DFT results

Within DFT (PBE), CoNiAl2 [#123] is found to have a net magnetic moment μ of 0.13 μB per atom. Within DFT (PBEsol), Co3NiCu3Zn [#187] (2 GPa) is found to have a net magnetic moment μ of 0.62 μB per atom. fcc Fe [Fm-3m] was studied in BLYP (remark: not the ground state; doubtful: the cell isn't fully relaxed), where its net magnetic moment μ equals 2.50 μB per atom. Experimentally, Fe (fcc, Fm-3m) has a saturation moment per atom of 2.5 μB (film, metastable fcc, epitaxial, high-spin, lattice constant 3.65 A). Within PBEsol+U, Hf2ZrMoO8 [#38] is found to have a net magnetic moment μ of 0.17 μB per atom. Cr3MnSi4 [#146] was studied in DFT (PBEsol), where its net magnetic moment μ equals 0.33 μB per atom. Within DFT (PBE), double perovskite LiLa2RuO6 (ε_biax = -1.5% in the (100) plane) (remark: not the ground state) is found to have a net magnetic moment μ of 0.30 μB per atom. Co2Hg3Tl [Fd-3m] was studied in DFT (PBE), where its net magnetic moment μ equals 0.45 μB per atom. Within rVV10, TiCo2 [#194] is found to have a net magnetic moment μ of 0.26 μB per atom. Within rVV10, ScVBr6 [#162] (uniaxially strained by +2% along [1-100]) is found to have a net magnetic moment μ of 0.25 μB per atom. Within optB88-vdW, HfFe6Ge6 [P6/mmm] is found to have a net magnetic moment μ of 0.80 μB per atom. Within LDA (VWN), CeCo2Ge2 [#139] is found to have a net magnetic moment μ of 0.00 μB per atom. Within WC, YVO3 [#74] is found to have a net magnetic moment μ of 0.40 μB per atom. GdAl12Pb16 [I-43m] was studied in PBE+U, where its net magnetic moment μ equals 0.26 μB per atom. A free-standing 2D crystal of nickel oxide (keeping the SnO lattice) was studied in DFT-LDA, where its net magnetic moment μ equals 0.00 μB per atom. Within LDA (VWN), GdCo3B2 [P6/mmm] (+1.5% uniaxial strain along [0001]) is found to have a net magnetic moment μ of 1.16 μB per atom. When unstrained GdCo3B2 (P6/mmm) is measured, the saturation moment per atom is 1.09 μB (magnetization at 4.2 K up to 7 T). TiVO4 [#65] ([001] axis strained by -3%, remaining dimensions unchanged) was studied in DFT (PBEsol), where its net magnetic moment μ equals 0.17 μB per atom.